* scrutinyite-type tin(IV) oxide: HSE06 computed smallest direct gap 3.22 eV, ρ 7.07 g/cm3, decomposition energy (negative if stable) 19 meV per atom; vs experiment: SnO2 (Pbcn): band gap 3.74 eV (film, optical transmission); SnO2 (tetragonal, hexagonal or orthorhombic): density 6.95 g/cm³
* rutile palladium difluoride: PBE0 magnetic moment 0.0 μ_B/atom
* tetragonal I1 N1 Nb1 (#129): HSE06 computed band gap 0.0 eV
* rhombohedral B1 C2 N1 (#160): HSE06 computed smallest direct gap 7.32 eV, ρ 3.53 g/cm3, decomposition energy (negative if stable) 245 meV per atom
* Fe3O4 (I41/amd): r²SCAN+U decomposition energy (negative if stable) 15 meV per atom
* tetragonal Li1 O2 Tl1 (#141): DD-r²SCANH with spin-orbit coupling computed band gap 1.6 eV
* tetragonal Be7 C2 Ni1 (#139): r2SCAN modulus of elasticity in shear 185 GPa, Young's modulus E 417 GPa
* Ba2NI (P-3m1): r²SCAN+rVV10 volume per atom 31 Å^3/atom
* tetragonal H1 S1 Sc1 (#129): HSEsol computed band gap 0.5 eV
* orthorhombic Au1 Cs3 Pb4 (#59): an optimally tuned hybrid (PBE-based) optimally tuned short-range exact-exchange fraction 27.9 %, spread Ω of the Wannier function used in the optimal tuning 7.68 Å²
* orthorhombic Cu8 S7 Tl3 (#25): r2SCAN E_form -0.3 eV per atom
* Ra2TiTcO6 (Amm2): r²SCAN+rVV10 ρ 8.57 g/cm3, decomposition energy (negative if stable) 11 meV per atom, atomisation energy per atom 6.08 eV per atom
* NiHf2Te2 (P63/mmc): r²SCAN+rVV10 largest local moment 0.14 Bohr magnetons, saturation magnetisation μ_0M_s 0.07 T, absolute spin polarisation at the Fermi level 27 %, E(lowest non-FM order) − E(FM) 31 meV per magnetic atom
* Cs2AgAs2O7 (Cm): r2SCAN E_form -1.4 eV per atom
* NaLuO2 (C2/c): HSE06 computed smallest direct gap 5.60 eV
* CrSbO4 (Cmmm), start: r²SCAN: DFT (r²SCAN) band gap of the r2SCAN starting point for G0W0 1.26 eV
* cubic Ca1 Lu2 O4 (#227): PBEsol, quasi-harmonic to first order PBEsol coefficient of linear thermal expansion (CLTE) at room temperature, averaged over the three axes 6.7 ppm/°C, average α_L (PBEsol, 300–1000 K) 7.9 ppm/°C, thermodynamic Gruneisen parameter γ_th from PBEsol at room temperature 1.09
* K3Ni6Ge2P4 (Cm): PBEsol magnetic moment 0.0 μ_B/atom
* Li2GeAs2 (C2/c): r2SCAN E_form -0.4 eV per atom
* hexagonal Ga2 S1 Se1 (#186): r2SCAN E_form -0.7 eV per atom
* AcSn2Br7 (P21/m): r²SCAN+rVV10 computed smallest direct gap 2.79 eV
* NaH2BS3O12 (C2): G0W0@r²SCAN computed E_g,dir − E_g (G0W0, no excitonic effects) 0.00 eV
* hexagonal NiF3 (nickel(III) fluoride) (#191): r²SCAN+U E_form -1.8 eV per atom
* orthorhombic La1 Li1 O2 (#29): r2SCAN computed smallest direct gap 4.82 eV